r2SCAN+U run on MoO3 (No. 161) finished: bulk modulus = 35 GPa
r2SCAN run on CaLi2O2 (No. 164) finished: formation energy = -2.46 eV/atom
an optimally tuned hybrid with spin-orbit coupling run on CdCaO2 (No. 227) finished: calculated band gap = 3.96 eV; vs experiment: Cd0.5Ca0.5O (alloy, Fm-3m): optical gap = 2.83 eV
r2SCAN+U run on SnNiO3 (No. 148) finished: bulk modulus = 183 GPa